Simulation summary

SrCu2Se2 (P-3m1) | LDA | hole effective mass (harmonic mean over directions): 0.190 mₑ
Sr₃Ca₃CoCu₂Al₃ (Cm), at 1 GPa | r²SCAN | electronic density of states near the Fermi level (within about 0.4 eV): 0.836 states/eV per atom
Rb₃TlCl₄ (I4/mmm), +3% biaxial strain in the (100) plane | GGA-PBEsol | minimum optical phonon frequency ω_min at the Γ point (imaginary modes negative): -41.21 cm-1 | mean clamped-ion dielectric constant: 2.790 | n_avg (long-wavelength limit, mean over directions): 1.670
Mg₆TiO₈ (Fm3̄m) | SevenNet-0 (machine-learned potential) | VRH shear modulus G: 73.37 GPa | Hill Young's modulus EH: 184.8 GPa | C11: 201.7 GPa | C12: 91.30 GPa | C44: 88.75 GPa | ν (Hill average): 0.260
Cu₂NiIn (P4/mmm) | HSE | ΘD (elastic): 313.7 K
Au₂InGaO₄ (P6̄m2) | PET-MAD-S 1.6 (machine-learned potential) | C44: 20.15 GPa | ν (Hill average): 0.378 | longitudinal sound velocity vl (polycrystalline): 4.500 km/s | transverse wave speed cT in a polycrystalline solid: 1.996 km/s | ΘD (elastic): 282.4 K
BaLi2Te2 (I4/mmm) | PET-OMat-S+D3(BJ) (machine-learned potential) | atomic volume: 27.3 A^3/atom
ordered Mg₀.₅Hg₀.₅Se (C2/m) | GW (G0W0 from PBEsol) | calculated bandgap energy: 1.80 eV
GaAl3P2Bi2 (R3m) | N12 | bulk modulus: 56 GPa
YTi₂AlC (P4/mmm) | GGA-PBEsol (remark: doubtful: the cell and its end members may not have kept one structure) | mixing enthalpy with respect to Pm3̄m Y₃AlC and Pm3̄m Ti₃AlC: 139.1 meV/atom
CaY₂Au₃ (P4/mmm) | SCAN+rVV10 | heat of formation: -1.07 eV atom⁻¹
chalcopyrite-type LiPN₂ | GGA-PBEsol | C13: 118.3 GPa | C33: 204.0 GPa | C44: 153.9 GPa | ν (Hill average): 0.214 | longitudinal sound velocity vl (polycrystalline): 9.605 km/s | transverse wave speed cT in a polycrystalline solid: 5.794 km/s
Nb₃CuN (Pm3̄m) | GGA-PBEsol | electronic density of states near the Fermi level (within about 0.2 eV): 0.872 states/eV per atom | VRH shear modulus G: 73.32 GPa | Hill Young's modulus EH: 198.2 GPa | C11: 358.9 GPa | C12: 154.4 GPa | C44: 58.55 GPa
Ga₂AlN₃ (P3m1), at 20 GPa | B1WC | calculated bandgap energy: 4.16 eV; vs observed: Ga2AlN3 (alloy, P63mc): band gap = 4.09 eV (film, photoluminescence peak)
Zr2As (I4/mmm) | r²SCAN | atomic volume: 19.7 A^3/atom
Y4Co2Pt2BC (I4/mmm) | LDA | electronic density of states near the Fermi level (within about 0.4 eV): 0.611 states/eV per atom